First-principles data

formula; symmetry; system; functional; result; experiment
K3As; P63/mmc; -; r2SCAN+rVV10; "volumetric mass density 2.19 g cm⁻³; decomposition energy ΔE_d (compound minus competing phases) -95 meV/atom; cohesive energy of the solid 1.93 eV atom⁻¹"; density = 2.14 g/cm³ (hexagonal, calculated density)
tetragonal RhFe3La2Ge4; No. 115; -; r2SCAN; calculated bandgap energy 0.00 eV; -
tetragonal MoZn2SrN4; No. 92; -; r2SCAN; mean atomic volume 13.9 Å3/atom; -
trigonal PdFe6; No. 164; -; r2SCAN; mean atomic volume 12.7 Å3/atom; -
orthorhombic SnBa3O5; No. 71; non-spin-polarized; r2SCAN; "volumetric mass density 6.38 g cm⁻³; cohesive energy of the solid 5.22 eV atom⁻¹"; -
monoclinic Sc3LaSi3; No. 9; -; r2SCAN; formation energy from the elements -0.78 eV atom⁻¹; -
Mo2TeS7; P1; -; HSE06; calculated bandgap energy 1.73 eV; -
L11 CuPt; -; -; a Pourbaix diagram (r2SCAN, with tabulated energies of ions and oxides); "atomic fraction lost to dissolution or gas evolution at pH 1 and 0.8 V (excluding O and H) 50 %; PBR based on oxygen-containing solid products (pH 1, 0.8 V) 0.0; thermodynamic driving force for aqueous decomposition at pH 1 and a potential of 0.8 V 0.39 eV atom⁻¹"; -
monoclinic Nb2TiSrN5; No. 11; -; r2SCAN; formation energy from the elements -1.34 eV atom⁻¹; -
Ba6Ni3O10; Immm; -; r2SCAN; formation energy from the elements -2.24 eV atom⁻¹; -
triclinic Hf2PtS5; No. 2; -; r2SCAN+rVV10; calculated bandgap energy 0.42 eV; -
monoclinic AlBN2; No. 4; -; r2SCAN; calculated bandgap energy 2.76 eV; -
Cu7ZnO6; C2/m; -; r2SCAN+U; total magnetic moment per atom 0.00 μ_B/atom; -
tetragonal RuMnO4; No. 109; -; r2SCAN; "volumetric mass density 6.16 g cm⁻³; cohesive energy of the solid 5.08 eV atom⁻¹; N(E_F) 0.146 per eV per atom"; -
orthorhombic NiTeO3; No. 62; -; r2SCAN+U+rVV10; volumetric mass density 6.74 g cm⁻³; -
Mn4GaAl5; C2/m; -; r2SCAN; "modulus of rigidity (G) 68 GPa; Young's modulus 165 GPa"; -